* BaSrHfTiO6 (Pmm2): r²SCAN (remark: doubtful: it includes the strain energy of another functional's geometry) formation energy -3.6 eV/atom
* GeTi2O6 (No. 21): SevenNet-0 (machine-learned potential) formation energy -2.6 eV/atom
* ordered Mo0.5W0.5Co3 (No. 187): PBE formation energy -0.1 eV/atom
* YScAlN3 (P3m1): LDA formation energy -2.1 eV/atom
* Sr2ZrTiO6 (No. 38), starting from the Amm2 structure: MACE-MPA-0 (machine-learned potential) formation energy -3.3 eV/atom
* stannite Cu2CdSnSe4: SevenNet-l3i5 (machine-learned potential) formation energy -0.4 eV/atom
* Al6N5P (No. 8): r²SCAN formation energy -1.4 eV/atom
* TiSnSSe3 (P3m1): SevenNet-l3i5+D3(BJ) (machine-learned potential) formation energy -0.8 eV/atom
* Ga6PAs5 (No. 8): r²SCAN formation energy -0.5 eV/atom
* ScHf3Al12 (No. 99): r²SCAN formation energy -0.4 eV/atom
* Pb2CdSeTe2 (No. 164): PBEsol (remark: doubtful: it includes the strain energy of another functional's geometry) formation energy -0.4 eV/atom
* In2Ge4O11 (No. 2): LDA (remark: doubtful: it includes the strain energy of another functional's geometry) formation energy -1.7 eV/atom
* CrMo5N6 (P-3m1): PET-OMat-S (machine-learned potential) formation energy -0.5 eV/atom
* CoNi2Ge6 (No. 139): PBEsol formation energy -0.2 eV/atom
* cubic perovskite PbTiO3: MACE-MPA-0 (machine-learned potential) formation energy -2.4 eV/atom [measured: PbTiO3 (P4mm): formation enthalpy = -1194 kJ/mol, or -2.476 eV/atom (298 K, Kubaschewski's thermochemical tables)]
* LuVIn (Fmm2): PBE (remark: doubtful: it includes the strain energy of another functional's geometry) formation energy 0.0 eV/atom